CaFeGe2O6 [C2/c] by TM -> density of states within about 0.4 eV of the Fermi level 0.184 states/eV per atom, spin polarisation near the Fermi level -95.48 %, largest spin moment on one atom 3.609 μB [experiment: ordered moment 4.4 μB (for Fe, 4 K, neutron powder diffraction)]
K3WS4 [I-43m], (001)-oriented surface, 11.4 Å thick by r2SCAN+SOC (remark: doubtful) -> density of states within about 0.2 eV of the Fermi level 0.767 states/eV per atom
Sr2Pt2In [C2/c], (010)-oriented surface, 11.9 Å thick by hybrid DFT (HSE06) -> work function 3.00 eV
Be5Zn5S8Te2 [Cm], Cu substituting for Zn (site 3 of 5), 1 in 10 by hybrid DFT (HSE06) (remark: doubtful: it includes the strain energy of another functional's geometry) -> substitution energy 0.97 eV
Rb2Zn3S4 [Ibam] by DFT (r2SCAN) -> lattice constant a 5.745 Å, lattice constant b 11.11 Å, lattice constant c 13.54 Å
Rb2CdSn [Cmcm] by DFT (r2SCAN) -> volume 42.0 Å³/atom
Pd5Au [Cmmm], (100)-oriented surface, 7.8 Å thick by WC (remark: doubtful: it includes the strain energy of another functional's geometry) -> surface energy 1.90 J/m2
La4YGa5 [P4/mmm], (101) surface, 14.4 Å film by DFT (r2SCAN) -> surface energy 1.17 J/m2
Rb2OsF2Br4 [C2/m] by DFT (r2SCAN) -> largest spin moment on one atom 1.145 μB
CsCdBiBr6 [P312] by hybrid DFT (HSE06) -> lattice constant a 7.367 Å, lattice constant c 8.152 Å, density 4.047 g/cm³, mean distance to the nearest neighbour 2.906 Å, shortest distance between two atoms 2.799 Å
HfTiMoPd [P4mm], (110) surface, 9.1 Å film by DFT (PBEsol) -> density of states within about 0.2 eV of the Fermi level 1.049 states/eV per atom
Ti4NbGe3 [I4/mcm], (101)-oriented surface, 11.3 Å thick by DFT (r2SCAN) -> work function 3.82 eV
Cs2Pd2CoS4 [Fmmm], neutral V_Co, 36 atoms per supercell by hybrid DFT (HSE06) -> calculated widest gap near the Fermi level 0.836 eV, calculated gap between filled and empty levels 0.836 eV, net spin moment of the cell 5 μB, largest spin moment on one atom 1.997 μB
In5AsSb4 [Cm], (010) surface, 6.8 Å film by DFT (r2SCAN) -> ionization potential 4.87 eV
YScN2 [Pmmm], neutral V_Sc (site 2 of 2), 24 atoms per supercell by DFT (r2SCAN) (remark: doubtful: the moment doesn't fit the electron count, so bands are partly filled on this k-mesh) -> net spin moment of the cell 2.75 μB, largest spin moment on one atom 0.339 μB
MgTa2S4 [Imm2], Sb_S (4-fold site), 1 in every 20 substituted by r2SCAN+SOC (remark: doubtful: it includes the strain energy of another functional's geometry) -> substitution energy 3.19 eV